First-principles data

Q: What does LDA give for HfCo2Al (I4/mmm)?
A: The net moment is 0.19 μB per atom.
Experiment gives HfCo2Al (Fm-3m) a saturation moment per atom of 0.203 μB (at 4.2 or 5 K).

Q: What does LDA (VWN) give for EuLaZn3In (P3m1)?
A: The net moment is 1.18 μB per atom.

Q: What does WC give for Fe2Co (P-3m1)?
A: The net moment is 2.29 μB per atom.

Task: estimate the rVV10 result for VCl2 (C2/m).
Answer: net moment 0.00 μB per atom

Q: What does HISS give for FePt3B2 (Fmm2) (lattice parameters set to FeNi3B2 values)?
A: The net moment is 0.42 μB per atom.

Q: What does HSE06 give for D03 Fe3Ga?
A: The net moment is 2.21 μB per atom.

Task: estimate the rev-vdW-DF2 result for FeTaSe3 (P21/m) (remark: not the ground state).
Answer: net moment 0.48 μB per atom

Q: What does r2SCAN give for tetrataenite (NiFe) (-3% [100] uniaxial strain)?
A: The net moment is 1.74 μB per atom.
As measured, unstrained NiFe (alloy, Fm-3m) has a saturation moment per atom of 1.64 μB (magnetic induction).

Task: estimate the r2SCAN result for InMnGaF6 (P312) (-1.5% biaxial strain in the (0001) plane).
Answer: net moment 0.56 μB per atom

Task: estimate the HSE06 result for Mn2AlSi (P4/mmm) (remark: doubtful: the cells may be in different spin or electronic states, so their differences needn't come from the stated change).
Answer: net moment 0.73 μB per atom

Q: What does r²SCAN+rVV10 give for ZrRhCo4 (F-43m)?
A: The net moment is 1.18 μB per atom.

Task: estimate the PBEsol result for MnIr5 (P2/m) (remark: doubtful: it relaxed to a cell whose proportions differ from the given one's by over 8%).
Answer: net moment 0.28 μB per atom

Task: estimate the r²SCAN+rVV10 result for AcCuF6 (C2/m) (under 2.5 GPa).
Answer: net moment 0.00 μB per atom

Q: What does PBEsol give for SmOBr (P4/nmm)?
A: The net moment is 1.67 μB per atom.

Task: estimate the optB88-vdW result for MoTeS4 (P2/m) (+1% equibiaxial strain in (100)).
Answer: net moment 0.00 μB per atom

Task: estimate the LDA result for TiV2Co6Sn3 (Immm) (under 4 GPa).
Answer: net moment 0.55 μB per atom

Task: estimate the HSE03 result for AgCuMn2O4 (P-6m2) (remark: not the ground state).
Answer: net moment 1.00 μB per atom

Task: estimate the HSE12 result for NaLaVO4 (P4/nmm) (-2.25% [001] uniaxial strain) (remark: not the ground state).
Answer: net moment 0.14 μB per atom

Task: estimate the LDA result for TiCo4Ga (F-43m).
Answer: net moment 0.00 μB per atom

Q: What does PBEsol+U give for Sr2Cr2OS2F2 (I4/mmm) (at 12 GPa)?
A: The net moment is 0.89 μB per atom.

Task: estimate the HSE06 result for EuY2O4I (P4/mmm).
Answer: net moment 0.75 μB per atom

Task: estimate the optB88-vdW result for CoNi5 (P4/mmm).
Answer: net moment 0.77 μB per atom

Task: estimate the N12-SX result for MnFeSe2 (P-4m2).
Answer: net moment 1.10 μB per atom

Task: estimate the r²SCAN+rVV10 result for Cu2Sb-type MnAlGe (P4/nmm) (-1% biaxial strain in the (110) plane).
Answer: net moment 0.77 μB per atom
In experiments on MnAlGe (P4/nmm), the net moment is 0.567 μB/atom (extrapolated to 0 K, by magnetisation measurements, on a single crystal).